According to rMS-RPBEl, Nb2WMoSe8 in P3m1 has a density of states N(E) averaged over approximately EF ± 0.4 eV of 0.385 states/eV per atom. At the DFT (PBEsol) level, Sb incorporated on the Bi sublattice (SbBi) (6-fold site) in bismuth niobium oxide (BiNbO4) in P-1 (1 in 4) shows an energy of substitution of 0.18 eV. According to SevenNet-l3i5 (machine-learned potential), the (110) surface of MgRuRhSi in F-43m (12.6 Å film) has a surface energy σ of 1.53 J m⁻². At the hybrid DFT (HSE06) level, Br incorporated on the I sublattice (BrI) in Ba2AgO6I in R-3 (1 in 4) (remark: doubtful: it includes the strain energy of another functional's geometry) shows an energy of substitution of 4.57 eV. At the MS1 level, hexagonal LaH3O3(0001) surface (9.5 Å film) shows an IP of 5.51 eV. At the hybrid DFT (HSE06) level, the (10-11) surface of CaSnO3 in R-3 (4.5 Å film) shows a calculated bandgap of 3.87 eV. As measured, bulk CaSnO3 (R-3) has a band gap of 4.4 eV (powder, optical absorption). According to DFT (r2SCAN), As substituting for S (5-fold site) in Na2GeS3 in P21/c (1 in 12) has a calculated HOMO-LUMO energy gap ΔEHL of 0.762 eV. According to DFT (PBEsol), a (11-20) slab of Au-Sn-Bi compound Au2SnBi in P-6m2 (4.5 Å film) has a surface energy σ of 0.59 J m⁻². According to EAM (force field), a (010) slab of Pd-Ag compound Pd3Ag4 in Immm (5.9 Å film) has a surface energy σ of 1.21 J m⁻². According to DFT (r2SCAN), a (010) slab of iridium zinc germanide (Ir6Zn5Ge) in Cmmm (19.1 Å film) has a density of states N(E) averaged over approximately EF ± 0.2 eV of 0.403 states/eV per atom. At the DFT (PBEsol) level, a (100) film of K2MgGeSe4 (about 12 Å thick (on the ordered crystal's own axes), with Te for the outermost Se) shows an average nearest-neighbor distance ⟨dNN⟩ of 2.677 Å, a separation of the outermost nuclei along the surface normal of 11.25 Å and a nearest-neighbour separation between a substitutional atom and the host film of 2.579 Å. According to HSE03, a (100) slab of Hf-Co-Au compound Hf2Co2Au in P4/mbm (3.5 Å film) has a WF of 4.15 eV. At the hybrid DFT (HSE06) level, a neutral K vacancy in KBrF4 in I4/mcm (24-atom cell) shows a calculated largest energy gap near the Fermi level of 5.054 eV and a calculated HOMO-LUMO energy gap ΔEHL of 0.000 eV. At the BEEF-vdW level, a (100) slab of barium zinc silicide (BaZn2Si2) in I4/mmm (4.4 Å film) shows a WF of 3.33 eV. At the DFT (PBEsol) level, a (100) thin film of Ti-Mo-Al compound Ti2MoAl3 (about 8 Å thick (on the ordered crystal's own axes)) shows a WF of 4.22 eV. According to DFT (PBEsol), hafnium titanium nickel silicide (HfTiNiSi3) in Amm2 has an enthalpy of formation of -0.57 eV per atom. According to DFT (PBEsol), BaTa2O6 in P-31m has a compression modulus of 96 GPa. According to PET-MAD-S 1.6 (machine-learned potential), a (11-20) slab of Sr-Ag-Cu compound SrAgCu2 in R3m (8.6 Å film) has a surface energy σ of 0.92 J m⁻². At the DFT (PBEsol) level, Fe13Co3 in P4/mmm shows a mean atomic volume of 11.0 A^3/atom. According to DFT-LDA, the (11-20) surface of Y2C electride in R-3m (7.1 Å film) has a density of states N(E) averaged over approximately EF ± 0.2 eV of 0.930 states/eV per atom. According to optB88-vdW, a (001) thin film of La-Pt-Ga compound LaPtGa2 (about 9 Å thick (on the ordered crystal's own axes), with In for the outermost Ga) has a calculated bandgap of 0.00 eV. According to PET-MAD-S 1.6 (machine-learned potential), Ag incorporated on the Mg sublattice (AgMg) (site 2 of 2) in ordered Ba2.5Ca0.5Mg2 in P4/mmm (1 in 16) has an energy of substitution of -0.23 eV. At the hybrid DFT (HSE06) level, ordered InP0.6As0.4(100) surface in C2 (18.8 Å film) shows a calculated Eg^dir of 1.342 eV. In the lab, InP0.6As0.4 (alloy, F-43m) shows a band gap of 0.93 eV (film, 4 K, photoluminescence). At the r²SCAN+rVV10 level, Te substituting for Pt in 1T-PtSe2 in P-3m1 (1 in 9) shows a density of states N(E) averaged over approximately EF ± 0.4 eV of 0.209 states/eV per atom. According to hybrid DFT (HSE06), a (110) slab of Co-Pd-Ni compound Co2PdNi2 in I4/mmm (5.4 Å film) (remark: doubtful: the cells may be in different spin or electronic states, so their differences needn't come from the stated change) has a magnetic moment per atom of 1.28 μ_B/atom. According to DFT (r2SCAN), the neutral Al vacancy (VAl) (site 2 of 2) in ordered In0.25Ga0.25Al0.5P in R3m (32-atom cell, from the pure elements) has an E_form of 5.18 eV. According to DFT (r2SCAN), Si substituting for Ga in MgLaPd2Ga in I-4m2 (1 in 5) has an energy of substitution of 0.11 eV. According to GAM, Pt incorporated on the Rh sublattice (PtRh) in a sheet of rhodium aluminum chloride (RhAlCl6) (1 in 4) (remark: doubtful) has a calculated largest energy gap near the Fermi level of 0.796 eV. At the hybrid DFT (HSE06) level, a (10-10) slab of La-Rh-Sn compound LaRhSn in P-62m (6.4 Å film) shows a WF of 2.46 eV. At the DFT (PBEsol) level, Ca6ZnGa in I4/mmm shows a calculated bandgap of 0.00 eV. According to TASK, Ca2MnSbO6 in C2/m (remark: not the ground state) has a highest spin magnetic moment among all atomic sites of 3.845 Bohr magnetons. According to DD-RSH-CAM, In incorporated on the B sublattice (InB) (site 1 of 2) in YAB (YAl3B4O12) in R32 (1 in 8) has a calculated largest energy gap near the Fermi level of 8.608 eV and a calculated HOMO-LUMO energy gap ΔEHL of 8.608 eV. When undoped YAl3B4O12 (R32) is measured, the optical gap is 7.5 eV (ultraviolet transmission cutoff).